At the PBEsol level, ZrAlB4 in Pmmm (+2% biaxial strain in the (001) plane) shows a calculated electronic band gap of 0.00 eV.

According to WC, Mo6Co7 in R-3m (+0.8% biaxial strain in the (0001) plane) has a net magnetization of 0.14 Bohr magnetons per atom.

At the PET-OMat-S (machine-learned potential) level, rock-salt indium nitride in Fm-3m shows an atomic volume of 13.1 Å³ per atom. In experiments on InN (P63mc), the volume is 15.39 Å³/atom (diffraction).

According to PBE, CuPt-ordered InAs0.5Sb0.5 in R3m has an E_f of -0.16 eV/atom.

According to r²SCAN+D3(BJ), As2AlB3N6 in P3m1 has an atomic volume of 10.7 Å³ per atom.

According to GW (G0W0@PBEsol), monoclinic ZrO2 in P21/c has a calculated electronic band gap of 5.20 eV. When it is measured, the band gap is 5.5 eV.

At the WC level, Cu3TeS3Cl in R3m shows a harmonic average of the effective mass of holes over crystal directions of 0.829 mₑ.

At the PBE level, ordered Hf0.25Zr0.75S2 in Pmm2 shows a mass density of 4.732 g/cm³, a mean NN distance of 2.545 Å, a length of lattice vector a of 4.408 Å, a unit-cell parameter b of 8.805 Å, a lattice constant c of 6.407 Å and an average of the 2 shortest interatomic distances from the S site of 2.549 Å.

At the PBE level, hcp platinum in P6_3/mmc (+3% biaxial strain in the (0001) plane) shows an atomic volume of 16.1 Å³ per atom. In experiments on unstrained Pt (Fm-3m), the volume is 15.09 Å³/atom (diffraction).

According to PBEsol, HfSnO4 in P-4m2 has a mass density of 8.939 g/cm³, a mean NN distance of 2.038 Å, a length of lattice vector a of 3.558 Å, a lattice constant c of 5.299 Å and an average of the 4 shortest interatomic distances from the Sn site of 2.047 Å.

According to PET-OMat-S (machine-learned potential), Pd3As in I-4 has an E_f of -0.36 eV/atom.

At the PBE level, HfZr2N3 in P-3m1 (+1% uniaxial strain along [11-20], other dimensions held) shows a calculated electronic band gap of 0.00 eV.